Simulation summary

Compound & Symmetry & experimental value & Method & Result \\
\hline
orthorhombic LaCuGe$_2$ & Cmcm & - & DFT (r2SCAN) & shear modulus 47 GPa; elastic modulus (E) 119 GPa \\
cubic InN (indium nitride) & F-43m & InN (P63mc): volume = 15.39 Å³/atom (diffraction) & r2SCAN+rVV10 & volume 15.5 Å^3/atom \\
RbBS6 & P-4 & - & DFT (r2SCAN) & density 2.12 g/cc; decomposition energy (negative if stable) 116 meV atom⁻¹; cohesive energy of the solid 3.50 eV atom⁻¹ \\
monoclinic BaLaON & Cc & - & at 0 K, r2SCAN+rVV10 & maximum clamped Pockels coefficient r^S 13.00 pm/V; clamped (n³r)_max 176.5 pm/V; maximum ratio of clamped n³r to the dielectric constant in the field direction 7.50 pm/V \\
hexagonal Nb$_2$SiAs & P6$_3$/mmc & - & DFT (r2SCAN) & volume 17.5 Å^3/atom \\
sudburyite (palladium antimonide) & - & superconducting temperature = 1.5 K (B8_1) & isotropic Eliashberg theory in PBEsol & isotropic Migdal–Eliashberg critical temperature 0.7 K \\
monoclinic RbSbB$_2$O$_6$ & Cc & - & G₀W₀@r2SCAN (with r2SCAN's spin-orbit coupling added) & theoretical lowest direct G₀W₀ quasiparticle gap including SOC 6.31 eV; theoretical G₀W₀+SOC gap difference E$_g$(direct) − E$_g$(fundamental) 0.28 eV \\
Rb2HfF6 & P-3m1 & - & hybrid DFT (HSE06) & ε$_∞$ 2.02; lowest zone-center optical phonon frequency -23 cm-1; highest Γ-point phonon frequency including LO–TO splitting 587 cm-1 \\
hexagonal KAs$_4$O$_6$Br & P6/mmm & - & r2SCAN+rVV10 & density 4.06 g/cc; decomposition energy (negative if stable) -29 meV atom⁻¹; cohesive energy of the solid 4.09 eV atom⁻¹ \\
orthorhombic Cs$_2$Te (cesium telluride) & Pnma & - & HSE06+D3 & net spin moment 0.00 μB/atom \\
orthorhombic Li$_4$SiS$_4$ (lithium orthothiosilicate) & Pnma & - & DFT (r2SCAN) & formation energy from the elements -1.34 eV atom⁻¹ \\
NOClF4 & I4/m & - & r2SCAN+D4 & net spin moment 0.00 μB/atom \\
monoclinic TlFeS$_2$ & C2/m & ordered moment = 1.85 μB (for Fe, moment perpendicular to chain) & DFT (r2SCAN) & maximum local moment m$_{max}$ 3.18 μ_B; J$_s$ 0.00 T; energy advantage of parallel spin alignment over the best alternative arrangement -567 meV per magnetic atom \\
tetragonal Cu$_2$InGaS$_4$ & I-4 & - & hybrid DFT (HSE06) & theoretical band gap 1.67 eV \\
rhombohedral Mg$_2$CuAl$_3$ & R-3m & - & r2SCAN, from the optical spectrum & intraband plasma energy ħω_p 7.31 eV \\
orthorhombic RbGeBrCl$_2$ & Pna2$_1$ & - & DFT (r2SCAN) & theoretical band gap 3.31 eV \\